According to PBEsol, Rb2PbO3 [Cmcm] has a mean electron effective mass of 0.42 m_e. According to LDA, WMoGe2Si2 [Cmmm] (+2.25% shear strain between [100] and [010]) has a density of states within about 0.2 eV of the Fermi level of 0.182 states/eV per atom. According to PET-OMat-S (machine-learned potential), hexagonal zinc sulphide [P63mc] (+1% biaxial strain in the (0001) plane) has an energy relative to the unstrained cell of 1.852 meV/atom and a mean in-plane stress, positive in tension of 1.444 GPa. At the GW (G0W0@PBE) level, tetragonal In2GaP3 [I-4m2] (-1% biaxial strain in the (001) plane) shows a calculated smallest direct gap of 1.535 eV. At the PBEsol level, orthorhombic InGaAlP3 [Imm2] (+1% biaxial strain in the (001) plane) (remark: without LO-TO splitting) shows a highest zone-center phonon frequency of 418 cm-1. According to r²SCAN, tetragonal cesium superoxide has a volume of 23.1 Å³/atom. In the lab, CsO2 (I4/mmm) shows a volume of 24.55 Å³/atom (diffraction). At the r²SCAN level, hexagonal ZrMoN2 [P-6m2] (-0.5% biaxial strain in the (0001) plane) shows a lowest optical phonon at the zone centre (negative if imaginary) of 82.94 cm⁻¹. At the rigid-ion Morse (force field) level, CrAl3O6 [R3] (at 6 GPa) shows a volume of 8.5 Å³/atom. According to PBE+U, orthorhombic Eu2Mn2RuGe5 [Ibam] has a formation energy of -0.33 eV/atom. According to PBEsol, rhombohedral PbFe2HfO6 [R3] has a net magnetic moment of 0.00 μB/atom. At the optB88-vdW level, monoclinic TaCu [C2/m] (+1% biaxial strain in the (010) plane) shows a calculated band gap of 0.00 eV. At the HSE06@PBE level, MgZnSSe [P3m1] (+1.2% biaxial strain in the (0001) plane) shows a calculated band gap of 3.00 eV.